First-principles data

r²SCAN run on Li2Mn3B2O7 (Cc) finished: average volume per atom = 9 Å³ per atom
r²SCAN run on RbZnBe3F9 (#188) finished: average volume per atom = 13 Å³ per atom
r²SCAN run on UHf2N4 (#63) finished: average volume per atom = 13 Å³ per atom
r²SCANh run on Li2CdGeO4 (#121) finished: average volume per atom = 11 Å³ per atom [observed: Li2CdGeO4 (Pmn21): volume 11.65 Å³/atom (diffraction)]
r²SCAN+U run on Mn2SiO4 (#70) finished: average volume per atom = 11 Å³ per atom [observed: Mn2SiO4 (Pnma): volume 11.61 Å³/atom (diffraction)]
r²SCAN run on Na7LiO4 (#215) finished: average volume per atom = 13 Å³ per atom
GGA-PBE run on rock-salt PrN (Fm-3m) finished: average volume per atom = 18 Å³ per atom [observed: volume 16.73 Å³/atom (diffraction)]
r²SCAN+U run on RbAgNi2F6 (#123) finished: average volume per atom = 13 Å³ per atom
r²SCAN run on LuMg2RuO6 (#146) finished: average volume per atom = 11 Å³ per atom
r²SCAN run on TiFe2Al5 (#139) finished: average volume per atom = 14 Å³ per atom
r²SCAN+U run on Mn4Ta2O9 (P-3c1) finished: average volume per atom = 12 Å³ per atom
GGA-PBE run on Ag2Se (#229) finished: average volume per atom = 76 Å³ per atom [observed: Ag2Se (P212121): volume 19.86 Å³/atom (290 K, diffraction)]